Computed values

Task: estimate the r2SCAN+rVV10 result for cubic ordered Ge0.125Si0.875(100) [P-43m].
Answer: surface energy 1.7 J/m2

Task: estimate the r2SCAN result for the (11-1) surface plane of monoclinic InGa2P3 (indium gallium phosphide) [Cc] (remark: may be polar).
Answer: surface energy 1.0 J/m2

Q: What does r2SCAN+rVV10 give for tetragonal IrTaO4 (iridium tantalum oxide) [I41md]?
A: The volume is 11 Å³/atom.

Task: estimate the HSE06 result for tetragonal BeCu2SiTe4 [I-4].
Answer: calculated least direct gap 1.69 eV and calculated band gap with spin-orbit coupling 1.15 eV

Task: estimate the r2SCAN+rVV10 result for the (100) surface plane of orthorhombic Tl2PbSb (thallium lead antimonide) [Pbcm].
Answer: work function 3.8 eV

Task: estimate the r2SCAN result for monoclinic Ni15O16 (nickel oxide) [C2/m] (remark: the magnetic order is undecided).
Answer: net moment 0.0 μB/atom

Q: What does r2SCAN give for hexagonal Zr-Co compound Zr2Co17 [P63/mmc]?
A: The energy of formation is -0.1 eV/atom.

Q: What does PBEsol give for hexagonal Y2Ge (yttrium germanide) [P-62m] (compare: mixture)?
A: The volume in PBEsol is 24.68 Å³ per atom, the formation energy in PBEsol is -0.702 eV per atom and the largest moment on an atom in PBEsol is 0.13 μB.

Task: estimate the r2SCAN+U result for kieserite-type NiSeO4·H2O.
Answer: shear modulus 30 GPa and Young's modulus 76 GPa

Q: What does r2SCAN give for HfZr4N5 [R-3m]?
A: The bulk modulus is 261 GPa.

Task: estimate the r2SCAN result for monoclinic Gd12BiTa3O28 (gadolinium bismuth tantalum oxide) [C2/m].
Answer: volume 14 Å³/atom

Q: What does r2SCAN+rVV10 give for the (10-10) surface plane of hexagonal La3AgSnS7 (lanthanum silver tin sulfide) [P63]?
A: The ionization energy is 5.8 eV.

Q: What does HSE06 with spin-orbit coupling give for rhombohedral PtSi64 (platinum silicide) [R-3m]?
A: The narrowing of HSE06's band gap by spin-orbit coupling is 0.03 eV.

Q: What does r2SCAN+rVV10 give for the (20-1) surface of In31MoTe16S32 [Cm] (remark: may be polar)?
A: The surface energy is 0.6 J/m2.

Task: estimate the r2SCAN+rVV10 result for margarosanite (Ca2O9PbSi3).
Answer: volume 13 Å³/atom
Experiment gives Ca2O9PbSi3 (P-1) a volume of 13.24 Å³/atom (diffraction).

Q: What does an estimate of Ce³⁺'s light (r2SCAN+U ΔSCF and a learned potential's force constants, scaled to measurement) give for rhombohedral B2Ba2MgO6 [R-3m]?
A: The estimated energy of Ce³⁺'s 5d-4f emission is 3.67 eV.

Q: What does r2SCAN give for hexagonal O26Si4Sr3Ta6(21-30) [P-62m] (remark: may be polar)?
A: The surface energy is 1.5 J/m2.

Task: estimate the r2SCAN result for Ti6Ni7Al16 [Fm-3m].
Answer: bulk modulus 144 GPa

Q: What does G0W0@r2SCAN give for orthorhombic InS (indium sulfide) [Pnnm]?
A: The calculated excess of the least direct gap over the band gap by G0W0, before the exciton is 0.31 eV.

Task: estimate the r2SCAN+rVV10 result for trigonal PtSSe [P3m1].
Answer: shear modulus 34 GPa and Young's modulus 82 GPa

Q: What does r2SCAN give for monoclinic Ti5VC6 (titanium vanadium carbide) [C2/m]?
A: The density is 5.07 g/cm³, the energy above competing phases is 6 meV/atom, the cohesive energy is 7.06 eV/atom and the states at Fermi level is 0.22 per eV per atom.

Task: estimate the r2SCAN+rVV10 result for the (213) surface plane of tetragonal Ag2BeSnTe4 (silver beryllium tin telluride) [I-42m].
Answer: surface energy 0.4 J/m2

Q: What does r2SCAN give for cubic Cu3Ru4O12 (copper ruthenium oxide) [Im-3] (species: H2)?
A: The energy given off on taking up H2 is 2.72 eV per molecule and the mass that the first step takes up as H2 is 0.26 %.

Q: What does r2SCAN give for C3P4 [P-43m] (no spin)?
A: The volume is 11 Å³/atom.

Q: What does r2SCAN+rVV10 give for orthorhombic Y2ZrN (yttrium zirconium nitride) [Immm]?
A: The net moment is 0.0 μB/atom.

Task: estimate the r2SCAN result for hexagonal CGe3Tb5(0001) [P63/mcm].
Answer: work function 2.6 eV

Task: estimate the r2SCAN+rVV10 result for cubic ErInF6 (erbium indium fluoride) [Fm-3m].
Answer: density 4.42 g/cm³ and energy above competing phases 90 meV/atom

Task: estimate the r2SCAN+rVV10 result for triclinic Ag2W2O7 (silver tungsten oxide) [P-1].
Answer: net moment 0.0 μB/atom

Q: What does vdW-DF-cx give for triclinic SbSe2Te [P1]?
A: The volume is 30 Å³/atom.

Q: What does r2SCAN+rVV10 give for the (010) surface plane of orthorhombic Y3GaO6 (yttrium gallium oxide) [Cmc21]?
A: The semilocal ionisation energy is 7.10 eV and the semilocal electron affinity is 2.75 eV.

Task: estimate the r2SCAN result for orthorhombic Sr-Pd-Al compound SrPd2Al5 [Immm].
Answer: density 4.79 g/cm³, energy above competing phases -15 meV/atom, cohesive energy 4.15 eV/atom and states at Fermi level 0.29 per eV per atom

Task: estimate the HSE06 result for NaCa7V8O16 [C2/m].
Answer: calculated band gap 1.6 eV